{"formula": "orthorhombic YNi4Ga", "sg": "Cmmm, no. 65", "case": "constrained to the YNi4Si lattice", "xc": "HSE06", "calculated energy gap [eV]": 0.00}
{"formula": "triclinic RuAs4", "sg": "P-1, no. 2", "xc": "HSE06", "volume [Å³/atom]": 18.8}
{"formula": "tetragonal TiAu3", "sg": "P4/mmm, no. 123", "xc": "HSE06", "remark": "doubtful: it includes the strain energy of another functional's geometry", "E_form [eV/atom]": -0.23}
{"formula": "tetragonal MoCo", "sg": "P4/mmm, no. 123", "xc": "PBEsol", "density of states within about 0.4 eV of the Fermi energy [states/eV per atom]": 0.804}
{"formula": "rhombohedral MgLu2SnO6", "sg": "R-3, no. 148", "xc": "LDA", "bulk modulus B [GPa]": 128}
{"formula": "tetragonal KHI2", "sg": "I4/mcm, no. 140", "xc": "r²SCAN+D3(BJ)", "static relative permittivity": 9.1}
{"formula": "rhombohedral Hg3Zn2SeTe4", "sg": "R3m, no. 160", "xc": "HSE06", "E_form [eV/atom]": -0.40}
{"formula": "monoclinic Sr2ScNbO6", "sg": "C2/m, no. 12", "xc": "PBEsol", "static relative permittivity": 44.6}
{"formula": "cubic MgHfIrAl", "sg": "F-43m, no. 216", "xc": "SCAN", "direction-averaged hole mass mh (harmonic mean) [m_0]": 0.589, "median photon energy hν for optical transitions [eV]": 3.547}
{"formula": "rhombohedral Ge3C", "sg": "R-3m, no. 166", "xc": "PET-OMat-S (machine-learned potential)", "C44 [GPa]": 48.19, "Poisson's ratio (Hill)": 0.253, "empirically predicted hardness HV [GPa]": 7.292, "polycrystalline longitudinal sound velocity [km s⁻¹]": 5.203, "transverse wave speed cT in a polycrystalline solid [km s⁻¹]": 2.991, "θD^el [K]": 379.6}
{"formula": "rhombohedral MgTe", "sg": "R-3m, no. 166", "case": "-3% axial strain in the [11-20] direction", "xc": "r²SCAN+D3(BJ)", "volume [Å³/atom]": 32.4, "experimental value": "unstrained MgTe (P63mc): volume = 32.42 Å³/atom (diffraction)"}
{"formula": "monoclinic AgCu3O2", "sg": "P2, no. 3", "xc": "r²SCAN", "softest optical mode frequency at q = 0 (negative if unstable) [1/cm]": 28.85}